{"formula": "rhombohedral LiNbO3", "sg": "R3c", "xc": "DFT-r2SCAN", "remark": "without LO-TO splitting", "ω_max(Γ) [cm^-1]": 889, "measured": "LiNbO3 (R-3): highest zone-centre phonon = 738 cm⁻¹ (powder, Raman scattering)"}
{"formula": "SrBe2As2", "sg": "P-3m1", "xc": "r2SCAN+rVV10", "remark": "without LO-TO splitting", "ω_max(Γ) [cm^-1]": 475}
{"formula": "BaTaNbO6", "sg": "Pmc21", "xc": "DFT-r2SCAN", "remark": "without LO-TO splitting", "ω_max(Γ) [cm^-1]": 838}
{"formula": "RbAsS2", "sg": "C2/c", "xc": "r2SCAN+rVV10", "remark": "without LO-TO splitting", "ω_max(Γ) [cm^-1]": 381}
{"formula": "BaNdO(BO3)", "sg": "P-62m", "xc": "DFT-r2SCAN", "remark": "without LO-TO splitting", "ω_max(Γ) [cm^-1]": 1351}
{"formula": "CdSiP2", "sg": "Pca21", "xc": "r2SCAN+rVV10", "remark": "without LO-TO splitting", "ω_max(Γ) [cm^-1]": 502}
{"formula": "La3AgSiS7", "sg": "P63", "xc": "DFT-r2SCAN", "remark": "without LO-TO splitting", "ω_max(Γ) [cm^-1]": 546}
{"formula": "KAsH2", "sg": "Imm2", "xc": "DFT-r2SCAN", "remark": "without LO-TO splitting", "ω_max(Γ) [cm^-1]": 2120}